Computed values

When NaSn4(PO4)3 (R3c) is calculated with r2SCAN+rVV10, the V/N is 15 Å3/atom. In experiments on it, the volume is 16.06 Å³/atom (293 K, diffraction). We ran DFT (r2SCAN) on ThSe (thorium monoselenide) (P63/mmc) and found that its V/N is 27 Å3/atom. Measurements on ThSe (Fm-3m) find a volume of 25.35 Å³/atom (diffraction). We ran DFT (r2SCAN) on AcNiPb (P-6m2) and found that its V/N is 27 Å3/atom. When Ca3Au4Ga7 (Immm) is calculated with DFT (r2SCAN), the V/N is 20 Å3/atom. We ran DFT (PBE) on Zr3SnN (P63/mmc) and found that its V/N is 19 Å3/atom. When Sr2ZnSi3 (Imm2) is calculated with DFT (r2SCAN), the V/N is 23 Å3/atom. We ran r2SCAN+D4 on BiAuS2 (R-3m) and found that its V/N is 28 Å3/atom. When ZrCuGeAs (P4/nmm) is calculated with DFT (r2SCAN), the V/N is 17 Å3/atom. We ran DFT (r2SCAN) on Na2GeS2 (P21/m) and found that its V/N is 24 Å3/atom. When K2Pb2O3 (R32) is calculated with DFT (r2SCAN), the V/N is 23 Å3/atom. In experiments on K2Pb2O3 (I213), the volume is 21.31 Å³/atom (diffraction). When NbS2Cl2 (P-1) is calculated with r2SCAN+D4, the V/N is 22 Å3/atom. In the lab, NbS2Cl2 (C2/m) shows a volume of 21.90 Å³/atom (diffraction). When LiTi2Al5 (P4/mmm) is calculated with DFT (r2SCAN), the V/N is 15 Å3/atom.